First-principles data

We ran optB88-vdW on Ti2Pt2S3Se5 [Pm] (+1.5% uniaxial strain along [001]) and found that its V/N is 22 A^3/atom.
When MgAg2SiS4 [Pmn21] is calculated with AM05, the directionally averaged hole effective mass (harmonic mean) is 1.010 m_e.
We ran mTASK on rhombohedral SnCaSe2 [R-3m] and found that its conduction-band effective mass is 0.30 m_e.
When tetragonal Co2YSi2 [I4/mmm] (in the YAu2Si2 lattice) is calculated with HSE06 hybrid DFT, the density of states within about 0.2 eV of the Fermi energy is 0.231 states/eV per atom, the spin polarization near the Fermi level is 34.98 % and the maximum spin magnetic moment on a single atom is 1.709 μB.
We ran HSE06 hybrid DFT on orthorhombic mercury oxide [Pmmn] and found that its calculated electronic band gap is 1.6 eV. As measured, HgO (Pnma) has a band gap of 1.9 eV (powder).
We ran vdW-DF-cx on monoclinic SnCu2MgTe3Se [Cm] and found that its V/N is 29 A^3/atom.
When orthorhombic Be4Te3O [Amm2] is calculated with DFT (PBEsol), the formation energy per atom is -0.5 eV/atom.
When monoclinic Zn8S6TeSe [Pm] is calculated with MACE-MPA-0 (machine-learned potential), the lowest q = 0 optical phonon frequency ν_opt (minus sign if imaginary) is 60.15 cm⁻¹.
We ran HSE06 hybrid DFT on AgAsSe2 [R3m] and found that its V/N is 22 A^3/atom. Measurements on AgAsSe2 (R-3m) find a volume of 22.54 Å³/atom (diffraction).
We ran DFT (PBEsol) on V4C3 [Cmmm] and found that its lowest q = 0 optical phonon frequency ν_opt (minus sign if imaginary) is 231.3 cm⁻¹, its electron-phonon coupling parameter is 0.438 and its average distance an electron travels between collisions at room temperature is 4.624 nm.
We ran PET-MAD-S 1.6 (machine-learned potential) on cubic InCuAgY [F-43m] (remark: without LO-TO splitting) and found that its ω_max(Γ) is 164 cm⁻¹.
When monoclinic Al4GaInPd4 [C2/m] is calculated with DFT-LDA, the density of states within about 0.4 eV of the Fermi energy is 0.262 states/eV per atom.
We ran HSE06+D3(BJ) on trigonal Mo3TaS4Se4 [P3m1] and found that its density of states within about 0.4 eV of the Fermi energy is 0.153 states/eV per atom.
When orthorhombic Hg3BeS2Se2 [Fmm2] ((001)-plane biaxial strain: -2%) is calculated with HSE06 hybrid DFT, the calculated minimum direct energy gap is 1.008 eV, the E(ε) − E(0) is 4.140 meV/atom and the avg. in-plane stress (+ = tension) is -1.409 GPa.
We ran DFT (PBEsol) on tetragonal Pd2SrSiP [I4mm] and found that its V/N is 18 A^3/atom.
When rhombohedral AlGaIn3P5 [R3m] is calculated with DFT (PBEsol), the transverse acoustic velocity v_T in polycrystalline form is 2.957 km/s and the Debye temperature Θ_D from the average sound velocity is 343.5 K.
We ran r2SCAN meta-GGA on monoclinic GaInCs2Se4 [C2] and found that its formation energy per atom is -1.1 eV/atom.
When tetragonal AuNbHf2 [P4/mmm] is calculated with TM, the calculated electronic band gap is 0.0 eV.
When trigonal Mg4GeSiO8 [P3m1] is calculated with TASK, the directionally averaged hole effective mass (harmonic mean) is 4.185 m_e.
When rhombohedral HgCd4Se2Te3 [R3m] is calculated with r2SCAN meta-GGA, the V/N is 33 A^3/atom.
We ran MACE-MPA-0 (machine-learned potential) on tetragonal Pt7Mn [I4/mmm] and found that its formation energy per atom is -0.2 eV/atom.
We ran r2SCAN meta-GGA on tetragonal TiGeAs [P4/nmm] and found that its ρ_calc is 6.518 g/cm^3, its mean nearest-neighbor separation is 2.615 Å, its a-axis length is 3.545 Å, its unit-cell parameter c is 7.921 Å and its ⟨d_NN⟩ (Ti site, 9-fold coordination) is 2.722 Å.
We ran PET-OMat-S (machine-learned potential) on tetragonal AgK2CsO2 [I4/mmm] and found that its V/N is 25 A^3/atom.
We ran SOGGA11 on trigonal Sn2Cs2PSb [P3m1] and found that its conduction-band effective mass is 0.33 m_e.